First-principles data

rVV10 gives SrTl2S2 (R-3m) an average volume per atom of 29.9 Å³ per atom.
DFT-HSE06 gives Ti4NbN4 (I4/m) a mean density of states in a window of roughly ±0.4 eV centred on EF of 0.329 states/eV per atom.
DFT-HSE06 predicts that a neutral Sn-on-Si antisite defect in Y3Rh9Sn3Si2 (P-62m) (34-atom cell, from the pure elements) (remark: doubtful: it includes the strain energy of another functional's geometry) has a defect formation energy of 1.75 eV.
DFT-r2SCAN gives MgPb6S7 (C2/m) a ΔHf of -0.81 eV atom⁻¹.
AM05 predicts that ordered In0.5Ga0.5S0.25Te0.75 (R3m) (remark: doubtful: it includes the strain energy of another functional's geometry) has a ΔHf of -0.27 eV atom⁻¹.
HISS gives a substitutional As impurity at the P site in CaSnP2O8 (C2/m) (1 in 6) a theoretical maximum gap around the Fermi energy of 6.371 eV and a theoretical E_LUMO − E_HOMO of 6.371 eV.
DFT-HSE06 predicts that YZr5Ti6Ir6 (P-1) (far pair) (remark: doubtful: it includes the strain energy of another functional's geometry) has a pairwise interaction energy ΔE_int (positive = repulsive) of 0.026 eV.
DFT-r2SCAN gives Ba2Cu3NiP8 (P-4m2) a mean density of states in a window of roughly ±0.4 eV centred on EF of 0.175 states/eV per atom and a mixing energy relative to BaNi2P4 and BaCu2P4 in the I4/mmm structure of -18.84 meV/atom.
DFT-PBEsol gives AgZnAlSe3 (P1) a VRH shear modulus G of 21.39 GPa, an E_Hill of 57.56 GPa, a ν (Hill average) of 0.345, a polycrystalline longitudinal sound velocity of 4.197 km s⁻¹, an aggregate shear-wave velocity VS of 2.039 km s⁻¹ and a Debye temperature from elastic constants of 238.1 K.
DFT-PBEsol predicts that Co4Ni3 (P63/m) has an elastic tensor component C13 of 136.2 GPa, an elastic tensor component C33 of 449.6 GPa, an elastic tensor component C44 of 92.54 GPa, a maximum local spin moment of 1.675 μB, a ν (Hill average) of 0.297 and a polycrystalline longitudinal sound velocity of 6.405 km s⁻¹.
DFT-PBEsol predicts that the (11-20) facet of KHoS2 (R-3m) (6.0 Å film) (remark: not the ground state) has a surface energy γ of 0.76 J/m^2.
DFT-PBEsol gives Co3NiB4 (Pm) a ΔHf of -0.44 eV atom⁻¹.
DFT (LDA) predicts that the (11-20) facet of CdHgZnTe3 (P3m1) (4.5 Å film) (remark: doubtful: it includes the strain energy of another functional's geometry) has a surface energy γ of 0.26 J/m^2.
MACE-MPA-0 (machine-learned potential) gives Fe5Co (P2/m) an average volume per atom of 11.8 Å³ per atom.
DFT-HSE06 predicts that a substitutional Ti impurity at the Hf site in HfZrSn (P31m) (1 in 9) has a mean density of states in a window of roughly ±0.4 eV centred on EF of 0.433 states/eV per atom.
DFT-r2SCAN predicts that the (11-20) surface of Ga5N2PAs2 (R3m) (3.6 Å film) has a theoretical electronic band gap of 2.38 eV.
SG4 predicts that a neutral vacant Hf site (next to 2 Hf, 5 Sc and 5 Zr) in Sc3Hf4Zr4 (P-1) (44-atom cell) has a mean density of states in a window of roughly ±0.4 eV centred on EF of 1.430 states/eV per atom.
DFT-PBEsol predicts that wurtzite GaAs has an average volume per atom of 22.7 Å³ per atom. Experiment gives GaAs (F-43m) a volume of 22.59 Å³/atom (diffraction).
DFT (LDA) gives Ir substituting for Al in C11b Cr2Al (I4/mmm) (1 in 9) a mean density of states in a window of roughly ±0.4 eV centred on EF of 0.877 states/eV per atom.
DFT-r2SCAN predicts that SrPd3CuAg (P63/mmc) has a mean density of states in a window of roughly ±0.4 eV centred on EF of 0.388 states/eV per atom and a mixing energy relative to SrPd3Cu2 and SrPd3Ag2 in the P6/mmm structure of 29.01 meV/atom.
DFT-HSE06 gives the (11-20) facet of ZrTa2NbN4 (P-6m2) (6.0 Å film) an electron work function of 3.88 eV.
DFT-r2SCAN gives the (110) facet of Pd2NiAu (P4/mmm) (5.9 Å film) an electron work function of 4.97 eV.
r2SCAN+D3(BJ)-ATM gives the (010) facet of RbAgH2Br4 (I222) (4.0 Å film) a theoretical smallest direct gap of 4.176 eV.
DFT-r2SCAN predicts that a neutral vacant Pt site in YPtSi (Pnma) (24-atom cell) has a mean density of states in a window of roughly ±0.4 eV centred on EF of 0.397 states/eV per atom.